Simulation summary

TiCr3N4 in Pm-3m was studied in WC (remark: not the ground state), where its total magnetic moment per atom equals 0.89 μ_B/atom.
Within PBE, orthorhombic Ge2 Pd1 Pt1 in Pmn2_1, no. 31 is found to have an average volume per atom of 16.7 Å³ per atom.
Within HSE06@PBE, Ag4ClI3 in P3m1 is found to have a calculated direct band gap of 2.036 eV.
Within PBE, tetragonal P1 Sn2 in I4_1/amd, no. 141 (+2.25% equibiaxial strain in (001), other strain components zero) is found to have a calculated energy band gap of 0.00 eV.
Within PBE, cubic O6 Pb1 Sr1 Ti2 in Fm-3m, no. 225 (ε_[111] = +1.5%, uniaxial) is found to have an average electron effective mass of 0.64 m_e.
Within r2SCAN+rVV10, trigonal Cr1 Mo1 N4 W2 in P-3m1, no. 164 (remark: doubtful: it includes the strain energy of another functional's geometry) is found to have a formation energy per atom of -0.53 eV per atom.
rhombohedral C1 Hf2 N1 in R-3m, no. 166 was studied in PBE, where its electronic DOS in a window of about ±0.4 eV centered on the Fermi energy equals 0.220 states/eV per atom.
Within PW91, trigonal N3 Nb1 Zr2 in P-3m1, no. 164 is found to have an electronic DOS in a window of about ±0.2 eV centered on the Fermi energy of 0.376 states/eV per atom.
Within PBEsol, monoclinic Co4 Nb1 Ni3 Si4 in Pm, no. 6 is found to have a mean bond length between the Nb site and its 13 nearest neighbours of 2.615 angstrom.
Within HSE06@PBE, rhombohedral Li2 Nb1 O6 Ta1 in R3, no. 146 (ε_[0001] = +1%, uniaxial) is found to have a calculated direct band gap of 5.481 eV.
Ag in R-3m was studied in r2SCAN (remark: doubtful: it includes the strain energy of another functional's geometry), where its ΔE vs. BCC equals -28.02 meV per atom.
Within PBEsol, tetragonal SrTiO3 in I4/mcm (-1.5% biaxial strain in the (001) plane) is found to have a calculated direct band gap of 2.051 eV. Experimentally, unstrained SrTiO3 (I4/mcm) has a band gap of 3.2 eV (single crystal, 4.2 K, spectroscopic ellipsometry).
Within PBEsol, rock-salt ScN in Fm-3m (+1.12% shear strain between [110] and [001]) is found to have a nearest-neighbor distance averaged over all atoms of 2.236 angstrom, a d_min(Sc–first shell) of 2.236 angstrom and a longest Sc–X distance (X = first-shell neighbor) of 2.236 angstrom.
rhombohedral As1 P1 Si1 Sn1 in R3m, no. 160 was studied in LDA, where its formation energy per atom equals 0.11 eV per atom.
tetragonal Cl3 Nb1 O1 in P-42_1m, no. 113 (+3.6% axial strain along [100] at fixed cross-section) was studied in r2SCAN+D3(BJ), where its nearest-neighbor distance averaged over all atoms equals 2.136 angstrom, its d_min(Nb–first shell) equals 1.783 angstrom and its longest Nb–X distance (X = first-shell neighbor) equals 1.783 angstrom.
Within revTPSS, Pb4SnSe5 in I4/mmm is found to have a formation energy per atom of -0.56 eV per atom.
Mg2SiO4 in Fd-3m was studied in rigid-ion Morse (force field), where its energy difference ΔE with respect to the Pnma phase equals -76.22 meV per atom.
Within rSCAN, a nanosheet of Bi1 Sb1 Se2 Te1 (in-plane strain: +2.25%, biaxial) is found to have an ionisation energy of 5.96 eV.
Within MACE-MPA-0 (machine-learned potential), tetragonal O6 Pb1 Sn2 Sr1 in I-42m, no. 121 is found to have an average volume per atom of 13.8 Å³ per atom.
alpha-Mg (+2% equibiaxial strain in (0001), other strain components zero) was studied in PBE, where its lowest q = 0 optical phonon frequency ν_opt (minus sign if imaginary) equals 122.0 cm⁻¹.
Within PBEsol, rhombohedral Al1 Bi2 O6 Ru1 in R-3, no. 148 is found to have a density ρ of 9.293 g cm⁻³, a nearest-neighbor distance averaged over all atoms of 2.020 angstrom, a lattice constant a of 5.590 angstrom, a unit cell dimension c of 12.72 angstrom and a mean bond length between the Al site and its 6 nearest neighbours of 1.912 angstrom.
Within PBEsol, tetragonal Al1 Ga2 N3 in I-4m2, no. 119 is found to have a formation energy per atom of -0.82 eV per atom.
Within SevenNet-l3i5 (machine-learned potential), tetragonal La1 Mg7 in P4/mmm, no. 123 (+1% biaxial strain parallel to (001)) is found to have an average volume per atom of 25.5 Å³ per atom.
Within PBEsol, tetragonal Pd6 Sc1 Ta1 in P4/mmm, no. 123 (ε_[110] = -1.5%, uniaxial) is found to have an average volume per atom of 15.0 Å³ per atom.